DFT results

Formula; Symmetry; System; Theory; Remark; Result; experiment
defect stannite ZnIn2Se4(101) surface; -; thickness t = 5.2 Å; PBE+D3(BJ); doubtful: it includes the strain energy of another functional's geometry; surface energy γ 0.46 J m-2; -
monoclinic TiSnSe2Te2; Pm; ultrathin sheet, 1-layer slab; r²SCAN+rVV10; doubtful; work function φ 5.50 eV; -
GaP(110) surface; -; thickness t = 7.8 Å; PBE0@PBE; -; calculated lowest direct band-gap energy E_dir 3.234 eV; bulk GaP (F-43m): smallest direct gap 2.88 eV
hexagonal TaMoS4; P-6m2; at a (0001) biaxial strain of +1%; r²SCAN+rVV10; -; DOS within ~0.4 eV of EF 0.320 states/eV per atom; -
Zn2SSe; Pmc21; (010) surface, 20.5 Å film; Stillinger-Weber (force field); -; surface energy γ 0.86 J m-2; -
tetragonal YNi2B2C(100) surface; I4/mmm; thickness t = 3.5 Å; rev-vdW-DF2; -; DOS within ~0.2 eV of EF 0.512 states/eV per atom; -
NaBiO2; C2/c; (001) surface, 9.6 Å film; PBE; -; "mean nearest-neighbour (NN) spacing 2.185 Å; z_max − z_min of the slab's atomic positions 7.411 Å; minimum nearest-neighbour distance 2.048 Å"; -
β-GaS; P6_3/mmc; Se_{S} center, site fraction 1/16; r²SCAN+D3(BJ); -; substitution energy 0.35 eV; -
α-PtO2; P-3m1; Br_{O} center, site fraction 1/18; PBE+D3(BJ); doubtful; "total magnetization of the cell 0.405 μB; maximum site-projected spin moment 0.069 μB"; -
Cd4ZnTe5; R3m; (11-20) surface, 9.1 Å film; PBEsol; -; IP 5.28 eV; -
La3Sc; Pm-3m; -; LDA; -; "DOS within ~0.4 eV of EF 1.362 states/eV per atom; maximum zone-centre vibrational frequency of the computational cell 151.2 1/cm"; -
rhombohedral ordered MgS0.5Se0.5; R3m; Se_{S}[0] center (site 2 of 2), relative to the pure elements, supercell of 32 atoms; PBEsol; -; E_f 0.40 eV; -
zinc-blende GaSb; F-43m; -; PW91; -; calculated energy gap between occupied and unoccupied states 0.000 eV; -
CaSnO3; R-3; (0001) surface, 15.2 Å film; PBEsol; -; surface energy γ 0.85 J m-2; -
tetragonal Mg6Zn2BN; P4/mmm; V_{Zn}[0] center, relative to the pure elements, supercell of 40 atoms; PBEsol; doubtful: it includes the strain energy of another functional's geometry; E_f 0.30 eV; -
orthorhombic Ga2NAs(100) surface; Pmn2_1; thickness t = 5.4 Å; PBEsol+D3(BJ); -; CBM depth below vacuum 4.29 eV; -
ZrTiSeS3; Amm2; -; MACE-MPA-0 (machine-learned potential); -; maximum zone-centre vibrational frequency of the computational cell 346.6 1/cm; -
trigonal ordered Ge0.25Si0.75; P3m1; Mg_{Si} center (site 5 of 9), site fraction 1/27; HSE06; doubtful: the moment doesn't fit the electron count, so bands are partly filled on this k-mesh; "calculated largest energy gap near the Fermi level 0.277 eV; calculated energy gap between occupied and unoccupied states 0.000 eV; total magnetization of the cell 0.500 μB; maximum site-projected spin moment 0.099 μB"; -
rhombohedral PdNi4(10-11) surface; R-3m; thickness t = 4.5 Å; PBE; -; net spin moment 0.67 μB per atom; -
GeSiO4; P21; neutral O vacancy (site 1 of 4), 24-atom cell, from the pure elements; LDA; doubtful; E_f 5.35 eV; -
orthorhombic YRe2GeC; Cmcm; -; MS2; doubtful: it includes the strain energy of another functional's geometry; ΔEf -0.26 eV/atom; -
CsNbO3; Pm-3m; -; MACE-MPA-0 (machine-learned potential); -; average volume per atom 14.6 A^3/atom; CsNbO3 (P21/c): volume 18.67 Å³/atom (diffraction)
hexagonal LaRh3B2; P6/mmm; V_{Rh}[0] center, 36 atoms/cell; r²SCAN; -; "avg. 1NN radial relaxation around the defect (+ outward, − inward) 0.045 Å; maximum change in position of a host atom 0.104 Å"; -
δ1-MoN(11-20) surface; -; thickness t = 12.8 Å; WC; -; DOS within ~0.2 eV of EF 0.575 states/eV per atom; -